We ran DFT-HSE06 on monoclinic potassium actinium zirconium oxide KAcZr2O6 (Cm, No. 8) and found that its calculated smallest direct gap is 5.17 eV.
We ran linear response in PBEsol on cubic titanium thallium carbide Ti3TlC (Pm-3m, No. 221) and found that its dimensionless e-ph coupling constant is 0.31.
We ran DFT-HSE06 on rhombohedral Ba2CuO2F (R-3m, No. 166) and found that its calculated smallest direct gap is 3.86 eV.
We ran DFT-r2SCAN on MgCu4In (F-43m) and found that its formation enthalpy is -0.1 eV per atom.
We ran DFT-r2SCAN on hexagonal molybdenum gallium aluminum boride Mo2GaAlB4 (P-6m2, No. 187) and found that its V/N is 10 A^3/atom.
We ran DFT-r2SCAN on tetragonal barium ruthenium boride BaRuB (P4/nmm, No. 129) (NSP calculation) and found that its V/N is 27 A^3/atom.
Measurements on TlInS2 (monoclinic layered, C2/c) find a smallest direct gap of 2.28 eV (300 K, optical measurements). When thallium indium disulfide-II is calculated with r²SCAN+rVV10, the calculated smallest direct gap is 1.61 eV.
Experiment gives Zn2SiO4 (R-3) a refractive index of 1.691 (willemite, at 589 nm) and a size of the birefringence of 0.03 (willemite, at 589 nm). We ran r²SCAN, of the electrons alone, at long wavelengths on Zn2SiO4 (R-3) and found that its refractive index n is 1.725 and its birefringence is 0.030.
When Tl3AsO4 (P63) is calculated with r²SCAN+rVV10, the V/N is 20 A^3/atom.
When orthorhombic Cs3Mn2GeCl9 (Amm2, No. 38) is calculated with r²SCAN+rVV10, averaged at 300 K, the average hole effective mass is 0.28 m0.
Experiment gives SrBiO2Br (Cmcm) a volume of 20.88 Å³/atom (diffraction). We ran r²SCAN+rVV10 on orthorhombic SrBiO2Br (Cmcm, No. 63) and found that its V/N is 21 A^3/atom.
We ran DFT-r2SCAN on hexagonal RbReSiN4 (P6_3, No. 173) and found that its V/N is 17 A^3/atom.